tetragonal GeO₂ in I4₁/amd by PBE (remark: without LO-TO splitting) → top optical phonon 761 cm-1; vs measured: GeO2 (rutile-type, P42/mnm): highest zone-centre phonon 873 cm⁻¹ (300 K, micro-Raman spectroscopy)
monoclinic NbO₈Sc₂Ta in P2 by MACE-MPA-0 (machine-learned potential) (remark: without LO-TO splitting) → top optical phonon 790 cm-1
tetragonal Al₂La₃O₉Ti in P4/mmm by MACE-MPA-0 (machine-learned potential) (remark: without LO-TO splitting) → top optical phonon 666 cm-1
orthorhombic ordered Zr₀.₅Ti₀.₅O₂ in Cmmm by rigid-ion Morse (force field) (remark: without LO-TO splitting) → top optical phonon 910 cm-1; vs measured: Zr0.5Ti0.5O2 (zirconium titanate, Zr/Ti disordered, Pbcn): highest zone-centre phonon 790 cm⁻¹ (powder, Raman spectroscopy)
rhombohedral ClHLi₂ in R-3m by PBEsol (remark: without LO-TO splitting) → top optical phonon 745 cm-1
trigonal CdCuGaO₃ in P3m1 by MACE-MPA-0 (machine-learned potential) (remark: without LO-TO splitting) → top optical phonon 464 cm-1
tetragonal AlGa₂P₃ in I-4m2, +0.75% biaxial strain in the (001) plane by GFN1-xTB (tight binding) (remark: without LO-TO splitting) → top optical phonon 380 cm-1
alpha-BeCl₂ by LDA (remark: without LO-TO splitting) → top optical phonon 706 cm-1
4H-CSi by PET-OMat-S (machine-learned potential) (remark: without LO-TO splitting) → top optical phonon 903 cm-1; vs measured: CSi (3C (zinc blende), F-43m): highest zone-centre phonon 797.5 cm⁻¹ (292 K, FTIR reflectance)
tetragonal As₃GaIn₂ in I-4m2 by PET-OMat-S (machine-learned potential) (remark: without LO-TO splitting) → top optical phonon 229 cm-1
orthorhombic AgPtW₂ in Pmm2 by EAM (force field) (remark: without LO-TO splitting) → top optical phonon 184 cm-1
tetragonal C₂Co₂La in I4/mmm by SevenNet-l3i5 (machine-learned potential) (remark: without LO-TO splitting) → top optical phonon 524 cm-1
trigonal GeO₈SiSn₄ in P3m1 by MACE-MPA-0 (machine-learned potential) (remark: without LO-TO splitting) → top optical phonon 824 cm-1
trigonal ordered In₀.₅Ga₀.₅N in P3m1, +0.5% biaxial strain in the (10-10) plane by GFN1-xTB (tight binding) (remark: without LO-TO splitting) → top optical phonon 460 cm-1
trigonal Al₂NP in P3m1, -2.25% biaxial strain in the (10-10) plane, other dimensions held by MACE-MPA-0 (machine-learned potential) (remark: without LO-TO splitting) → top optical phonon 683 cm-1
hcp Cd in P6₃/mmc, +1.5% uniaxial strain along [11-20] by PBEsol (remark: without LO-TO splitting) → top optical phonon 118 cm-1
AlB2-type B₂Y in P6/mmm, +2% biaxial strain in the (0001) plane by PET-MAD-S 1.6 (machine-learned potential) (remark: without LO-TO splitting) → top optical phonon 548 cm-1
rhombohedral GaO₃Sc in R-3, on the lattice of GaAlO3 by SevenNet-0 (machine-learned potential) (remark: without LO-TO splitting) → top optical phonon 775 cm-1
antiperovskite Ca₃OPb, +1% uniaxial strain along [110] by PBEsol (remark: without LO-TO splitting) → top optical phonon 289 cm-1
Sb4SeTe5 in P1 by PBE+D3(BJ) (remark: doubtful: it relaxed to a cell whose proportions differ from the given one's by over 8%; without LO-TO splitting) → top optical phonon 174 cm-1
hexagonal Si₂W in P6₂22, -3% biaxial strain in the (0001) plane by PBE (remark: without LO-TO splitting) → top optical phonon 450 cm-1; vs measured: Si2W (I4/mmm): highest zone-centre phonon 450 cm⁻¹ (film, Raman scattering)
cubic NaRbSe in F-43m by SCAN (remark: without LO-TO splitting) → top optical phonon 122 cm-1
S₄SnZr, ultrathin sheet by PBE (remark: without LO-TO splitting) → top optical phonon 336 cm-1
orthorhombic CrO₄Ta in Cmmm, -3% biaxial strain in the (001) plane by PBE (remark: without LO-TO splitting) → top optical phonon 836 cm-1